{"formula": "ordered BeSe0.5Te0.5", "sg": "I-42d", "case": "+0.75% isotropic strain within the (100) plane", "xc": "DFT-HSE06", "calculated minimum direct band gap [eV]": 3.027}
{"formula": "Al7P3As3Sb", "sg": "R3m", "xc": "DFT-HSE06", "calculated minimum direct band gap [eV]": 1.488}
{"formula": "Be2SnSiAs4", "sg": "I-4", "case": "-1.6% isotropic strain within the (110) plane", "xc": "GW (G0W0@r2SCAN)", "calculated minimum direct band gap [eV]": 1.386}
{"formula": "ScSb3SeTe5", "sg": "Pm", "xc": "B1WC", "calculated minimum direct band gap [eV]": 1.078}
{"formula": "Sc2InGaO6", "sg": "P-3m1", "xc": "GW (G0W0@PBEsol)", "calculated minimum direct band gap [eV]": 3.568}
{"formula": "Y2GeMoO8", "sg": "I-4", "xc": "DD-RSH-CAM", "calculated minimum direct band gap [eV]": 5.434}
{"formula": "SrThCl6", "sg": "R-3", "case": "+1.5% shear strain between [11-20] and [0001]", "xc": "DFT-HSE06", "remark": "doubtful: the k-points may have missed a band edge, or a crossing of bands", "calculated minimum direct band gap [eV]": 6.693}
{"formula": "Cd3Zn3S2Te4", "sg": "Cm", "case": "(001)-plane biaxial strain: +1.5%, cell clamped out of plane", "xc": "LC-ωPBE", "calculated minimum direct band gap [eV]": 5.873}
{"formula": "Ca2CdIBr5", "sg": "Cm", "case": "under uniaxial strain of +2.4% in the [010] direction, other dimensions fixed", "xc": "r2SCAN+D4", "calculated minimum direct band gap [eV]": 3.401}
{"formula": "Pb5CdSe6", "sg": "C2/m", "xc": "DFT-HSE06", "calculated minimum direct band gap [eV]": 1.225, "directional harmonic mean hole mass ⟨1/m_h*⟩⁻¹ [m_0]": 0.465}
{"formula": "NaAgF2", "sg": "P2_1/m", "xc": "r2SCAN+D3(BJ)", "calculated minimum direct band gap [eV]": 1.810}
{"formula": "ordered In1.5Al0.5Se3", "sg": "R3", "case": "same cell size and shape as In3AlS6", "xc": "DFT-PBEsol", "calculated minimum direct band gap [eV]": 0.946}
{"formula": "Zr2Pt2AlSb", "sg": "I-42d", "case": "same cell size and shape as Zr2Ni2AlSb", "xc": "TASK", "calculated minimum direct band gap [eV]": 1.625}
{"formula": "In3AlP3As", "sg": "Cm", "case": "same cell size and shape as In3AlP3Sb", "xc": "DFT-HSE06", "calculated minimum direct band gap [eV]": 1.191}
{"formula": "MgSc2HfO6", "sg": "R-3", "xc": "TM", "calculated minimum direct band gap [eV]": 4.773}
{"formula": "GaAl3N4", "sg": "C2/m", "expt.": "Al0.75Ga0.25N (alloy, wurtzite, P63mc): band gap 5.25 eV (film, 300 K, deep-UV photoluminescence)", "xc": "HSE12", "calculated minimum direct band gap [eV]": 5.356}